Computed values

BaBr$_{6}$Ca$_{2}$ (space group P-31m, no. 162), under uniaxial strain of +2.4% in the [0001] direction / PET-OMat-S (machine-learned potential) (remark: without LO-TO splitting) / top zone-centre optical mode 199 cm-1
MoV$_{4}$ (space group R-3m, no. 166), pressurized to 8 GPa / GGA-PBEsol / D(E) averaged from about 0.2 eV below to about 0.2 eV above E$_{F}$ 1.292 states/eV per atom
CuLaO$_{3}$ (space group R-3c, no. 167), -0.5% (10-10) biaxial strain / SCAN / D(E) averaged from about 0.2 eV below to about 0.2 eV above E$_{F}$ 0.256 states/eV per atom
Mn$_{5}$Sn (space group Cmmm, no. 65), with the lattice vectors of Mn$_{5}$Ge / GGA-PBEsol / magnetic moment 0.51 μB/atom
Ca$_{4}$ClSbTe$_{2}$ (space group I4/mmm, no. 139) / HSE06 / calculated band gap 1.97 eV
Hf2CoCuGe2 (space group P3m1) / MACE-MPA-0 (machine-learned potential) (remark: without LO-TO splitting) / top zone-centre optical mode 247 cm-1
SbBP2 (space group P3m1) / optB88-vdW / heat of formation 0.18 eV/atom
Cs2TiTeO6 (space group Fm-3m) / HSE06 / calculated minimum direct energy gap 2.271 eV / median photon energy hν for optical transitions 8.229 eV
Al$_{9}$Nb$_{2}$W (space group Fmmm, no. 69) / r²SCAN / volume per atom 15.4 Å^3/atom
Bi$_{2}$OS$_{2}$ (space group Ibam, no. 72), sheared by +1.5% between the [100] and [001] axes / HSE06 / calculated minimum direct energy gap 2.297 eV; vs experimental value: Bi2OS2 (P4/nmm): optical gap = 0.99 eV (from a Tauc plot that assumes a direct transition, at an unstated temperature, by diffuse reflectance, on a powder)
SeZr (space group P4/nmm, no. 129) / optB88-vdW / D(E) averaged from about 0.4 eV below to about 0.4 eV above E$_{F}$ 0.614 states/eV per atom
AlN (space group F-43m), +3% uniaxial strain along [001] / DD-RSH-CAM / calculated minimum direct energy gap 6.110 eV; vs experimental value: AlN (F-43m): smallest direct gap = 5.93 eV (film, spectroscopic ellipsometry)